Simulation summary

GGA-PBEsol predicts that NiIrMn6 (space group P4/mmm) has a density of 11.13 g/cm³, a mean distance to the nearest neighbour of 2.446 Å, a lattice constant a of 3.529 Å, a lattice constant c of 6.954 Å and a mean distance from the Ir site to its 12 nearest neighbours of 2.516 Å.

GGA-PBE predicts that Pb3SnGe4 (space group P3m1) has a formation energy of 0.22 eV per atom.

SevenNet-0 (machine-learned potential) gives HfMoCo2Si2 (space group Pmc21) a lowest optical phonon at the zone centre (negative if imaginary) of 90.68 cm⁻¹.

HSE06@PBE predicts that Ga2SeS (space group P3m1) has a calculated smallest direct gap of 1.880 eV.

PBE0@PBE predicts that cesium tellurium iodide (space group Fm-3m) (+1% uniaxial strain along [111]) has a calculated smallest direct gap of 2.811 eV.

GGA-PBE gives WTiO4 (space group Cmmm) (+2.4% uniaxial strain along [100]) a lattice constant a of 6.846 Å, a lattice constant b of 6.938 Å, a lattice constant c of 2.844 Å, a density of 7.270 g/cm³, a mean distance to the nearest neighbour of 2.009 Å and a shortest distance from O to its first shell of neighbours of 2.000 Å.

GGA-PBEsol predicts that barium sulfide (space group P6_3/mmc) (+2.4% uniaxial strain along [1-100], other dimensions held) has an energy relative to the unstrained cell of 3.757 meV/atom and a uniaxial stress, positive in tension of 1.660 GPa.

vdW-DF-cx gives a sheet of magnesium iodide (+0.8% uniaxial strain in its plane, at right angles to a shortest lattice vector) (remark: without LO-TO splitting) a highest zone-center phonon frequency of 302 cm⁻¹.

GGA-PBE predicts that AlGaIn2O4 (space group P-31m) (-0.5% biaxial strain in the (0001) plane) has a lattice constant a of 5.148 Å, a lattice constant c of 13.16 Å, a density of 6.439 g/cm³, a mean distance to the nearest neighbour of 2.043 Å, a shortest distance from In to its first shell of neighbours of 2.290 Å and a longest distance from In to its first shell of neighbours of 2.293 Å.

GGA-PBE predicts that NiCoGe2Si2 (space group R-3m) (remark: doubtful: it includes the strain energy of another functional's geometry) has a formation energy of -0.27 eV per atom.

DFT-LDA gives rock-salt lead sulfide (at 1.5 GPa) a volume of 24.0 Å³ per atom. In experiments on PbS (Fm-3m) at ambient pressure, the volume is 25.91 Å³/atom (150 K, diffraction).

r2SCAN meta-GGA predicts that ZnMg3O4 (space group R-3m) has a volume of 9.4 Å³ per atom.

PET-OMat-S (machine-learned potential) predicts that GaInPSb (space group R3m) has a bulk modulus of 50 GPa.

GGA-PBE gives gallium bismuthide (space group F-43m) (on the lattice of GaSb) a bulk modulus of 59 GPa.

PBE+D3(BJ) gives In4PAs2Sb (space group Cm) a formation energy of -0.13 eV per atom.

GGA-PBE gives zinc-blende HgSe (space group F-43m) (+2.4% biaxial strain in the (111) plane) a volume of 31.6 Å³ per atom. When unstrained HgSe (F-43m) is measured, the volume is 28.07 Å³/atom (diffraction).

HSE06@PBE gives rutile hafnium oxide (-2% biaxial strain in the (001) plane) a calculated band gap of 5.86 eV. Experimentally, unstrained HfO2 (phase not stated) has a band gap of 5.65 eV (indirect).

PBEsol+D3(BJ) predicts that Rb2Se5 (space group P2_12_12_1) (remark: doubtful: the k-points may have missed a band edge, or a crossing of bands) has a mean electron effective mass of 1.02 electron masses.

GGA-PBE predicts that O3-sodium cobalt oxide (space group R-3m) has a lowest optical phonon at the zone centre (negative if imaginary) of 188.3 cm⁻¹.

GGA-PBEsol predicts that InAgPdTi (space group F-43m) has a volume of 16.7 Å³ per atom.

GGA-PBEsol gives W2ZnCdO8 (space group P2) (-1% biaxial strain in the (001) plane) an energy relative to the unstrained cell of 1.703 meV/atom and a mean in-plane stress, positive in tension of -2.087 GPa.

r2SCAN meta-GGA gives GaIn2YO6 (space group R3) (on the lattice of BiIn2GaO6) a calculated band gap of 2.62 eV.

mBJ predicts that TiGeSiN4 (space group Cm) (on the lattice of SnGeSiN4) has a calculated smallest direct gap of 1.101 eV.

GGA-PBEsol gives VTiGe4 (space group F222) (-2.4% biaxial strain in the (001) plane) a volume of 14.4 Å³ per atom.

rVV10 gives SnCdSe2 (space group P4mm) (on the lattice of CdSnS2) a calculated band gap of 0.00 eV.

MACE-MPA-0 (machine-learned potential) predicts that NbBa2BiO6 (space group P4/mmm) (remark: without LO-TO splitting) has a highest zone-center phonon frequency of 672 cm⁻¹.

PBEsol+D3 gives δ-HAlO2 (space group Pmn2_1) a calculated smallest direct gap of 5.780 eV.

revPBE predicts that KCu3VS4 (space group P-43m) has a calculated band gap of 0.00 eV.

vdW-DF-cx gives SnTi3O4 (space group Imm2) a calculated band gap of 0.00 eV.

GGA-PBE predicts that Al2InP3 (space group P3m1) (+2% uniaxial strain along [1-100]) has an energy relative to the unstrained cell of 2.988 meV/atom and a uniaxial stress, positive in tension of 2.144 GPa.

GGA-PBEsol predicts that perovskite cesium cadmium fluoride has a formation energy of -2.44 eV per atom.

GLLB-SC gives ZnPbSSe (space group R3m) a mean electron effective mass of 0.32 electron masses.